Calculated properties

We ran revTPSS on AuIn2 (space group Fm-3m) (uniaxial strain ε = +0.75% along [110]) and found that its N(E) within ~0.2 eV of E_F is 0.338 states/eV per atom, its average Fermi velocity is 11.93 10⁵ m/s, its E_strain is 0.046 meV/atom and its σ (uniaxial, tension positive) is 0.220 GPa.

We ran HSE06 on Al2B3N5 (space group I-4m2) (+2% (100) biaxial strain) and found that its unit-cell parameter c is 20.45 Å, its volumetric mass density is 3.354 g cm⁻³, its mean nearest-neighbour (NN) spacing is 1.688 Å, its shortest Al–X distance (X in the first shell) is 1.830 Å, its first-shell Al bond distance (max.) is 1.855 Å and its lattice strain Δd/d_0 of the (100) planes is -0.576 %.

We ran HSE06 on K2MgSnTe4 (space group I-42m) and found that its lowest optical phonon frequency at Γ (imaginary shown as negative) is 55.73 cm-1.

When H2SO4 (space group C2/c) (at 1.5 GPa) is calculated with LDA, the average volume per atom is 9.1 Å³ per atom. Measurements on H2SO4 (C2/c) at ambient pressure find a volume of 11.15 Å³/atom (diffraction).

We ran SevenNet-0 (machine-learned potential) on MgInBr2Cl (space group P4/mmm) (uniaxial strain ε = +1% along [110]) and found that its lowest optical phonon frequency at Γ (imaginary shown as negative) is -49.37 cm-1.

We ran r²SCAN on Co2NiAl3 (space group C2/m) (-1.5% biaxial strain in the (001) plane) and found that its average volume per atom is 11.6 Å³ per atom.

We ran r2SCAN+SOC on Cu2GeTe3 (space group Imm2) and found that its N(E) within ~0.2 eV of E_F is 0.144 states/eV per atom.

When SrPdAu4 (space group F-43m) is calculated with r²SCAN, the average volume per atom is 20.1 Å³ per atom.

We ran MACE-MPA-0 (machine-learned potential) on HgMg3S2Se2 (space group Pmm2) and found that its formation energy is -1.03 eV atom⁻¹.

When Zr2CAs (space group R3m) is calculated with r²SCAN, the basal-plane ρλ is 12.69 10⁻¹⁶ Ω m² and the out-of-plane (c-axis) ρλ product is 27.19 10⁻¹⁶ Ω m².

When TiO3 (space group R-3m) is calculated with HSE06 (remark: doubtful: it includes the strain energy of another functional's geometry), the formation energy is -1.59 eV atom⁻¹.

When NbMoSi4C6 (space group Pmm2) is calculated with HSE12s, the N(E) within ~0.4 eV of E_F is 0.204 states/eV per atom.